## cubic AuIn<sub>2</sub> (Fm-3m), (110) face
r2SCAN results
specific surface energy: 0.69 J m-2

## monoclinic Li<sub>2</sub>RuO<sub>3</sub> (P2<sub>1</sub>/m)
r2SCAN results
shear modulus of elasticity: 84 GPa
Young's modulus of elasticity: 208 GPa

## CaY3Rh8 (R3m)
r2SCAN results
magnetization M: 0.00 μ_B/atom

## cubic FeAl (Pm-3m), spin-unpolarized
r2SCAN results
formation enthalpy: -0.07 eV atom⁻¹
measured: FeAl (Pm-3m): formation enthalpy -0.26 eV/atom (thermochemical measurement)